Task: estimate the DFT-PBEsol result for hexagonal ZrMoN2 [P-6m2, No. 187].
Answer: heat of formation -1.04 eV/atom

Q: What does PET-OMAD-S (machine-learned potential) give for trigonal InGaAlP3 [P3m1, No. 156]?
A: The heat of formation is -0.37 eV/atom.

Task: estimate the SevenNet-l3i5 (machine-learned potential) result for Ga2AlNP2 [Imm2].
Answer: heat of formation -0.43 eV/atom

When LiPb (Pm-3m) is measured, the formation enthalpy is -61.2 kJ/mol (β-brass type, 298 K).
Q: What does DFT-PBEsol give for β-LiPb [Pm-3m]?
A: The heat of formation is -0.30 eV/atom.

Task: estimate the DFT-PBE result for tetragonal NiRhAl2 [P4/mmm, No. 123].
Answer: heat of formation -0.81 eV/atom

In experiments on Cu2Sb (P4/nmm), the formation enthalpy is -12 kJ/mol (thermochemical compilation).
Task: estimate the DFT-r2SCAN result for cuprostibite (dicopper antimonide) (remark: doubtful: it includes the strain energy of another functional's geometry).
Answer: heat of formation 0.02 eV/atom

Q: What does DFT (LDA) give for La3PbTe4 [Pm-3m]?
A: The heat of formation is -1.27 eV/atom.

Q: What does MACE-MPA-0 (machine-learned potential) give for tetragonal CsSnP [P4/nmm, No. 129]?
A: The heat of formation is -0.11 eV/atom.

Task: estimate the DFT-PBEsol result for hexagonal HfWRuC [P-6m2, No. 187].
Answer: heat of formation -0.29 eV/atom

Task: estimate the DFT (LDA) result for tetragonal K2MgF4 [I4/mmm, No. 139] (remark: doubtful: it includes the strain energy of another functional's geometry).
Answer: heat of formation -3.34 eV/atom

Task: estimate the DFT-PBE result for trigonal CaZn2Sb2 [P-3m1, No. 164].
Answer: heat of formation -0.45 eV/atom

Task: estimate the DFT-r2SCAN result for cubic TaSi [Pm-3m, No. 221].
Answer: heat of formation -0.02 eV/atom

Measurements on CaMoO4 (I41/a) find a formation enthalpy of -1541.4 kJ/mol (single crystal, 298 K).
Task: estimate the DFT-PBE result for scheelite-type calcium molybdate.
Answer: heat of formation -2.56 eV/atom

Q: What does DFT-PBEsol give for MoCu2Al [F-43m]?
A: The heat of formation is 0.19 eV/atom.

Task: estimate the DFT-r2SCAN result for tetragonal V3HfCN3 [P4mm, No. 99] (remark: doubtful: it includes the strain energy of another functional's geometry).
Answer: heat of formation -1.17 eV/atom

As measured, KO3Br (R3m) has a formation enthalpy of -360.2 kJ/mol, or -0.7466 eV/atom (298 K).
Q: What does PBE+D3 give for rhombohedral KO3Br [R3m, No. 160]?
A: The heat of formation is -0.69 eV/atom.

Task: estimate the PET-OMAD-S (machine-learned potential) result for RbYS2 [R-3m].
Answer: heat of formation -1.92 eV/atom

Task: estimate the optB88-vdW result for MoVC2 [R3m] (remark: doubtful: it includes the strain energy of another functional's geometry).
Answer: heat of formation 0.17 eV/atom

Task: estimate the DFT-PBE result for cubic Ba3SrCl8 [Pm-3m, No. 221].
Answer: heat of formation -2.76 eV/atom

Task: estimate the DFT-PBEsol result for hexagonal HfNb2C [P63/mmc, No. 194].
Answer: heat of formation -0.34 eV/atom

Experiment gives SrSi2 (I41/amd) a formation enthalpy of -120.9 kJ/mol (298 K, Knudsen effusion mass spectrometry and weight loss).
Task: estimate the WC result for trigonal strontium disilicide [P-3m1, No. 164].
Answer: heat of formation -0.48 eV/atom

Q: What does DFT-PBEsol give for tetragonal ZrNi2Si2 [I4/mmm, No. 139]?
A: The heat of formation is -0.90 eV/atom.

Task: estimate the DFT-r2SCAN result for tetragonal LaRhSi3 [I4mm, No. 107].
Answer: heat of formation -0.87 eV/atom

Q: What does MACE-MPA-0 (machine-learned potential) give for hexagonal TiW2N3 [P-6m2, No. 187]?
A: The heat of formation is -0.70 eV/atom.

Q: What does optB88-vdW give for monoclinic BaMg2BiAs [C2/m, No. 12]?
A: The heat of formation is -0.81 eV/atom.

Q: What does DFT-PBE give for CaCu2 [I4/mmm]?
A: The heat of formation is -0.01 eV/atom.

As measured, TaC (Fm-3m) has a formation enthalpy of -144.1 kJ/mol (298 K).
Task: estimate the DFT-PBEsol result for hexagonal tantalum monocarbide [P-62m, No. 189].
Answer: heat of formation -0.15 eV/atom

Task: estimate the DFT-PBEsol result for cubic NiMo [Pm-3m, No. 221].
Answer: heat of formation 0.28 eV/atom

Task: estimate the DFT (LDA) result for TaRhRu2 [P4/mmm].
Answer: heat of formation -0.33 eV/atom

Q: What does DFT-r2SCAN give for tetragonal Rb2HgO2 [I4/mmm, No. 139]?
A: The heat of formation is -1.16 eV/atom.

Task: estimate the MACE-MPA-0 (machine-learned potential) result for tetragonal BeSTe4 [I-4, No. 82].
Answer: heat of formation 0.11 eV/atom

Task: estimate the PET-OMat-S (machine-learned potential) result for orthorhombic TaNbN2 [Pmm2, No. 25].
Answer: heat of formation -1.17 eV/atom